Calculated properties

r²SCAN+rVV10 gives orthorhombic Co$_{3}$Pd$_{5}$ [Cmmm] a largest atomic moment of 2.20 μB, a magnetisation of 0.83 T, a size of the spin polarisation at Fermi level of 61 % and a lead of parallel spins over the best other order of 48 meV per magnetic atom.

r2SCAN gives NdPd3Si2 [Imma] (remark: 4f moments left out; the magnetic order is undecided) a largest atomic moment of 0.11 μB, a magnetisation of 0.03 T and a size of the spin polarisation at Fermi level of 1 %.

r²SCAN+U predicts that rhombohedral FeSn(BO$_{3}$)$_{2}$ [R-3] has a largest atomic moment of 3.52 μB, a magnetisation of 0.00 T and a lead of parallel spins over the best other order of -1 meV per magnetic atom.

r2SCAN predicts that Fe3Pd8 [I4/mmm] has a largest atomic moment of 3.36 μB, a magnetisation of 0.90 T, a size of the spin polarisation at Fermi level of 53 % and a lead of parallel spins over the best other order of 4 meV per magnetic atom.

Experimentally, Ho2Mn2O7 (Fd-3m) has a saturation moment per atom of 1.127 μB (powder, SQUID saturation magnetisation at 5 K). r²SCAN+rVV10 gives pyrochlore Ho$_{2}$Mn$_{2}$O$_{7}$ (remark: 4f moments left out; the magnetic order is undecided) a largest atomic moment of 2.57 μB, a magnetisation of 0.59 T and a lead of parallel spins over the best other order of 1 meV per magnetic atom.

r2SCAN gives Sc12Ni5Pb [Immm] (remark: the magnetic order is undecided) a largest atomic moment of 0.22 μB, a magnetisation of 0.03 T and a size of the spin polarisation at Fermi level of 14 %.

r²SCAN+U gives LiMnB2O5 [P21/c] a largest atomic moment of 3.31 μB, a magnetisation of 0.00 T and a lead of parallel spins over the best other order of -5 meV per magnetic atom.

r2SCAN gives AgSc16W15N48 [P1] (remark: the magnetic order is undecided) a largest atomic moment of 0.61 μB, a magnetisation of 0.01 T and a lead of parallel spins over the best other order of 0.0 meV per magnetic atom.

r2SCAN predicts that rhombohedral V$_{12}$Ni [R-3m] (remark: the magnetic order is undecided) has a largest atomic moment of 1.07 μB, a magnetisation of 0.08 T and a size of the spin polarisation at Fermi level of 19 %.

r2SCAN predicts that MnPt2Cu5 [Pbam] has a largest atomic moment of 3.98 μB, a magnetisation of 0.00 T, a size of the spin polarisation at Fermi level of 0.00 % and a lead of parallel spins over the best other order of -24 meV per magnetic atom.

HSE06 gives monoclinic BaCrTeO$_{6}$ [C2] a largest atomic moment of 1.67 μB, a magnetisation of 0.00 T and a lead of parallel spins over the best other order of -3 meV per magnetic atom.

r2SCAN predicts that triclinic MnAu$_{3}$(IO$_{3}$)$_{6}$ [P-1] (remark: the magnetic order is undecided) has a largest atomic moment of 3.31 μB, a magnetisation of 0.10 T and a lead of parallel spins over the best other order of 0.0 meV per magnetic atom.